First-principles data

Q: What does DFT (PBEsol) give for As1 Na1 in #123?
A: The volume is 19.6 Å^3/atom.

Task: estimate the DFT-LDA result for Ag1 Hg1 S3 Sb1 in #9.
Answer: volume 21.6 Å^3/atom

When PbTiO3 (P4mm) is measured, the volume is 12.66 Å³/atom (90 K, diffraction).
Task: estimate the PBEsol+U result for cubic perovskite PTO.
Answer: volume 12.1 Å^3/atom

Measurements on TiN (Fm-3m) find a volume of 9.51 Å³/atom (diffraction).
Task: estimate the DFT (r2SCAN) result for TiN (titanium nitride).
Answer: volume 9.5 Å^3/atom

In experiments on MgO (Fm-3m), the volume is 9.35 Å³/atom (300 K, diffraction).
Q: What does DFT (PBE) give for MgO (magnesium oxide) in #166?
A: The volume is 9.7 Å^3/atom.

Task: estimate the PET-OMAD-S (machine-learned potential) result for C5 Hf1 Ti3 W1 in #160.
Answer: volume 10.4 Å^3/atom

Q: What does rev-vdW-DF2 give for ordered Hf₀.₅Ti₀.₅O₂ in #113 (under uniaxial strain of +0.5% in the [100] direction)?
A: The volume is 11.4 Å^3/atom.

Q: What does rigid-ion Morse (force field) give for ordered Sn₀.₅Si₀.₅O₂ in #3?
A: The volume is 16.0 Å^3/atom.

Task: estimate the r2SCAN+rVV10 result for Ge2 S6 Sb2 Sn1 in #160.
Answer: volume 23.4 Å^3/atom

Q: What does r2SCAN+D3(BJ)-ATM give for Li5NCl2 in R-3m (+1.5% uniaxial strain along [1-100])?
A: The volume is 13.3 Å^3/atom.

Measurements on ZnO (P63mc) find a volume of 11.90 Å³/atom (293 K, diffraction).
Q: What does DFT (r2SCAN) give for B1 zinc oxide?
A: The volume is 9.7 Å^3/atom.

Q: What does SevenNet-0 (machine-learned potential) give for Ge1 Pd1 Pt7 Si7 in #6?
A: The volume is 15.6 Å^3/atom.

Task: estimate the rev-vdW-DF2 result for As2 B1 Sb1 in #164.
Answer: volume 19.6 Å^3/atom

Q: What does DFT (r2SCAN) give for C3 Ge1 Pb4 in #115 (biaxially strained by -2% in the (001) plane)?
A: The volume is 21.4 Å^3/atom.

Task: estimate the PET-OMat-S (machine-learned potential) result for CsGaRe2O6 in P4/mmm (-3% biaxial strain in the (001) plane).
Answer: volume 13.1 Å^3/atom

Q: What does MACE-MPA-0 (machine-learned potential) give for Ge1 Mg1 O4 Zn2 in #8?
A: The volume is 13.0 Å^3/atom.